Calculated properties

Crystal & Space group & System & observed & Theory & Result \\
\hline
monoclinic Cu2SiS3 & Cc & - & band gap = 2.56 eV (powder) & DD-r2SCANH with spin-orbit coupling & calculated band gap 2.56 eV \\
hexagonal lead mercury chloride Pb$_{2}$HgCl$_{6}$ & No. 174 & - & - & HSE06 & calculated band gap 3.07 eV \\
PdF2 & Pbcn & - & PdF2 (P42/mnm): formation enthalpy = -495 kJ/mol (at 298 K, by solution calorimetry) & r2SCAN & energy of formation -1.40 eV/atom \\
cubic lanthanum gold antimonide La$_{3}$Au$_{3}$Sb$_{4}$ & No. 220 & temperature: 300, doping: 20 & - & r2SCAN's bands with HSE06's correction to the gap (with spin-orbit coupling) & calculated band gap with spin-orbit coupling, negative for an overlap 0.79 eV \\